First-principles data

* BiNbO₂ in R3̄m: PBEsol mean atomic volume 17.8 Å³/atom
* ordered Sb₂S₁.₅Te₁.₅ in Immm: PBE mean atomic volume 28.0 Å³/atom
* ordered Zn₀.₂₅Cd₀.₇₅Te in P4̄3m: r2SCAN mean atomic volume 33.5 Å³/atom
* L21 NbFe₂Al: PBE mean atomic volume 12.9 Å³/atom
* Ge3Si3N8 in C2, +2.4% biaxial strain in the (010) plane: SevenNet-l3i5 (machine-learned potential) mean atomic volume 10.9 Å³/atom
* Ga5AlSb6 in Cm: PBE+D3 mean atomic volume 29.9 Å³/atom
* BaSrHf₂O₆ in Pmm2, +1% biaxial strain in the (100) plane: PBE mean atomic volume 14.8 Å³/atom
* ZrN in P6₃/mmc: PBE mean atomic volume 12.1 Å³/atom [experiment: ZrN (Fm-3m): volume = 11.99 Å³/atom (diffraction)]